DFT results

Within HSE06@PBE, a nanosheet of Sn₂PtS₄Se₂ (biaxially strained in plane by +1.6%) is found to have an ionization energy of 6.89 eV.
Within WC, L21 Ru₂FeSn is found to have a density of states within about 0.2 eV of the Fermi level of 0.613 states/eV per atom, a mean Fermi velocity of 3.544 10⁵ m/s, a spin polarisation near the Fermi level of 62.50 % and a largest spin moment on one atom of 3.169 μB. In experiments on it, the ordered moment is 3.16 μB (for Fe, at 15 K, by neutron diffraction, on a powder).
Within rev-vdW-DF2, a nanosheet of germanium telluride is found to have an electron affinity of 3.57 eV.
Dy₃NiGe₂ in Pnma, No. 62 was studied in PBE, where its lattice constant a equals 11.38 Å, its lattice constant b equals 4.163 Å and its lattice constant c equals 11.31 Å.
CaSrTi₂O₆ in Fm3̄m, No. 225 was studied in SevenNet-0 (machine-learned potential), where its bulk modulus equals 172 GPa.
Ruddlesden-Popper Sr2TiO4 in I4/mmm (+2% biaxial strain in the (110) plane) was studied in PBEsol, where its calculated smallest direct gap equals 2.127 eV.
Within PBE, SnSi₅Ge₆ in C2, No. 5 (+3% strain applied along the [010] axis) is found to have a volume of 23.6 Å³ per atom.
Within PBEsol, RuGe in Pm3̄m, No. 221 (-1.2% strain applied along the [001] axis) is found to have an energy relative to the unstrained cell of 2.373 meV/atom and a uniaxial stress, positive in tension of -4.654 GPa.
RbVMnO₆ in Imma, No. 74 (+1.5% isotropic strain within the (100) plane) was studied in LDA, where its longest distance from Mn to its first shell of neighbours equals 1.793 Å and its strain normal to the (100) plane equals -0.799 %.
Within GLLB-SC, Pb₂SSe in P3̄m1, No. 164 is found to have a calculated smallest direct gap of 2.174 eV. Measurements on PbS0.5Se0.5 (alloy, Fm-3m) find a band gap of 0.33 eV (300 K).
Within MACE-MPA-0 (machine-learned potential), Mn₂Fe₂N in Pmma, No. 51 (remark: without LO-TO splitting) is found to have a highest zone-center phonon of 603 cm⁻¹.
Within PBEsol, rutile tin dioxide in P4₂/mnm, No. 136 is found to have a density of 6.830 g/cm³, a mean distance to the nearest neighbour of 2.067 Å, a lattice constant a of 4.773 Å, a lattice constant c of 3.217 Å and a mean distance from the Sn site to its 6 nearest neighbours of 2.071 Å. When SnO2 (P42/mnm) is measured, the density is 6.95 g/cm³ (cassiterite, single crystal) and a = 4.73, c = 3.18 Å (cassiterite).
SnMoS₂Se₂ in P3m1, No. 156 was studied in rev-vdW-DF2, where its volume equals 22.0 Å³ per atom.
Within CHGNet 0.3.0+D3(BJ) (machine-learned potential), W₃MoSe₈ in Pmm2, No. 25 (-1% isotropic strain within the (010) plane) is found to have an energy relative to the unstrained cell of 3.386 meV/atom and a mean in-plane stress, positive in tension of -2.770 GPa.
Within PBEsol, PbMnSe₂ in I4₁/amd, No. 141 is found to have a calculated band gap of 0.29 eV.
HfZr2CN2 in P3m1 was studied in PET-OMat-S (machine-learned potential), where its bulk modulus equals 232 GPa.